DFT results

According to r2SCAN, TlPbI₃ (thallium lead iodide) [Cmcm, no. 63] (+2.4% equibiaxial strain in (001)) has a volume of 43.5 Å³ per atom. Measurements on unstrained TlPbI3 (Cmcm) find a volume of 40.81 Å³/atom (diffraction).
According to HSE06, CaO2 [C2/c] has a volume of 12.5 Å³ per atom.
At the PBEsol level, Sr₂FeCuO₄ (strontium iron copper oxide) [C2/m, no. 12] (under 1.5 GPa pressure) shows a volume of 14.4 Å³ per atom.
At the r²SCAN-L level, Pd₂Ge (palladium germanide) [P4/nmm, no. 129] shows a volume of 15.8 Å³ per atom.
According to PET-OMat-S (machine-learned potential), ZrTiFe₂Ir₂Ga₂ [P4̄m2, no. 115] (P4̄m2 atomic arrangement with 100% mixed pairs) has a volume of 14.3 Å³ per atom.
At the vdW-DF3-opt1 level, Ti4RuFe3 [I4/mmm] shows a volume of 12.9 Å³ per atom.
According to SevenNet-l3i5 (machine-learned potential), the Ti-Pd-Au compound TiPdAu [I4mm, no. 107] has a volume of 16.4 Å³ per atom.
According to HSE03, the Hf-Sc-In compound Hf₃Sc₂In₃ [Immm, no. 71] has a volume of 22.2 Å³ per atom.
According to SevenNet-l3i5 (machine-learned potential), MnSiN₂ [P6₃/mmc, no. 194] (remark: not the ground state; doubtful: it relaxed to a cell whose proportions differ from the given one's by over 8%) has a volume of 11.1 Å³ per atom. In experiments on MnSiN2 (Pna21), the volume is 10.89 Å³/atom (diffraction).
At the r2SCAN level, Sr2PtHg [R3m] shows a volume of 36.4 Å³ per atom.
According to r2SCAN, Y₂Sc₃GaN₆ (yttrium scandium gallium nitride) [P4mm, no. 99] (under 5 GPa pressure) has a volume of 12.1 Å³ per atom.
According to r²SCAN+D3(BJ), MoW₃SSe₇ [P3m1, no. 156] has a volume of 20.2 Å³ per atom.